TiPt8 in #139; EAM (force field); volume 15.2 Å³ per atom [experimental value: volume 14.96 Å³/atom (diffraction)]
TiNi2Si2 in #139; HISS; volume 12.5 Å³ per atom
K2GaYO4 in #10; r2SCAN; volume 14.1 Å³ per atom
HfZrTiTe6 in #156; r²SCAN+rVV10; volume 29.5 Å³ per atom
Al3AsTe2 in #12; PET-MAD-S 1.6 (machine-learned potential); volume 22.3 Å³ per atom
VWGe2Si2 in #12; HSE06; volume 13.7 Å³ per atom
PdPtIn2 in Immm; r2SCAN; volume 17.5 Å³ per atom
Ti6Fe4ZnIn in #139; HSE06; volume 14.1 Å³ per atom
Mg2Zn3S5 in #44; PBEsol; volume 20.5 Å³ per atom
periclase (MgO), under biaxial strain of +1.2% in the (110) plane; PBEsol; volume 9.5 Å³ per atom [experimental value: unstrained MgO (Fm-3m): volume 9.33 Å³/atom (diffraction)]
PbGe5Si2 in #25; GFN1-xTB (tight binding); volume 25.6 Å³ per atom
MoAlB4 in #71; PET-OMat-S (machine-learned potential); volume 8.6 Å³ per atom